## rhombohedral LaAlO3, +2.4% uniaxial strain parallel to [1-100]
r2SCAN50+SOC results
calculated direct band gap: 8.196 eV
experiment: unstrained LaAlO3 (R-3c): band gap 5.6 eV (single crystal, optical measurement)

## Ni1 Pd2 Sc3 (P4/mmm, no. 123), -1% uniaxial strain parallel to [110]
LDA results
volume per atom: 16.1 Å³/atom